Computed values

r2SCAN+rVV10 run on Hf2GaSb3 (P-4m2, tetragonal), Pb atom occupying a Ga lattice site, 1 out of 4 (remark: doubtful: it includes the strain energy of another functional's geometry) finished: ΔE_sub = 1.25 eV
DFT-PBE run on BaPd2PAs (P4mm, tetragonal) (remark: doubtful) finished: electronic DOS in a window of about ±0.4 eV centered on the Fermi energy = 0.398 states/eV per atom
PBE0@PBE run on ordered MoS0.5Se1.5 (P3m1, trigonal), neutral S vacancy, supercell size: 24 atoms finished: calculated largest gap near E_F = 1.119 eV, calculated energy gap between occupied and unoccupied states = 1.119 eV
PET-MAD-S 1.6 (machine-learned potential) run on SnGeSiN4 (P2_1/m, monoclinic) finished: formation enthalpy = -0.37 eV per atom
PBE+D4 run on Ga4TeSe2S (P3m1, trigonal), neutral Ga-on-Se antisite defect (site 1 of 2), 32-atom host supercell, chemical potentials taken from the elemental phases (remark: doubtful: it includes the strain energy of another functional's geometry) finished: formation enthalpy = 2.77 eV
rev-vdW-DF2 run on SnMgO2 (Aem2, orthorhombic), two-dimensional crystal, N = 2 layers finished: conduction-band effective mass = 0.56 m0
DFT-PBEsol run on In2Ga2AlAs5(11-20) surface (R3m, rhombohedral), film 4.1 angstroms in thickness finished: surface energy = 0.50 J m-2
DFT-r2SCAN run on YScInN3(1 0 0) surface (Imm2, orthorhombic), film 10.0 angstroms in thickness finished: EA = 3.61 eV
HSE06@PBE run on AsSbSeTe2 (R3m, rhombohedral), two-dimensional crystal, N = 3 layers finished: calculated energy gap = 0.61 eV
DFT-r2SCAN run on ordered WS1.5Se0.5 (P-3m1, trigonal), neutral Se-on-S antisite defect (site 2 of 3), 36-atom host supercell, chemical potentials taken from the elemental phases (remark: doubtful: it includes the strain energy of another functional's geometry) finished: formation enthalpy = 0.48 eV
PBE+D3 run on ordered Mg0.5Zn0.5Se (R3m, rhombohedral) (remark: doubtful: it includes the strain energy of another functional's geometry) finished: formation enthalpy = -0.97 eV per atom
DFT-PBE run on ordered W0.5Mo0.5(1 1 0) surface (P4/mmm, tetragonal), film 4.5 angstroms in thickness finished: surface energy = 2.88 J m-2
DFT-PBEsol run on MnCo2(0001) surface (P-3m1, trigonal), film 17.8 angstroms in thickness (remark: doubtful) finished: surface energy = 2.60 J m-2
DFT-HSE06 run on CuTaS3(0 0 1) surface (Pnma, orthorhombic), film 5.8 angstroms in thickness finished: calculated lowest direct band-gap energy E_dir = 1.296 eV [expt.: bulk CuTaS3 (Pnma): band gap 1.24 eV (photoluminescence)]
DFT-PBE run on CSi3(11-20) surface (P3m1, trigonal), film 6.8 angstroms in thickness finished: mean nearest-neighbor separation = 1.983 Å, extent of the slab's atomic coordinates along the surface normal = 6.528 Å, minimum distance between any two atoms = 1.828 Å
revPBE run on SnGeSi3 (R3m), In substituting for Sn (site 2 of 2), 1 in 6 finished: electronic DOS in a window of about ±0.4 eV centered on the Fermi energy = 0.086 states/eV per atom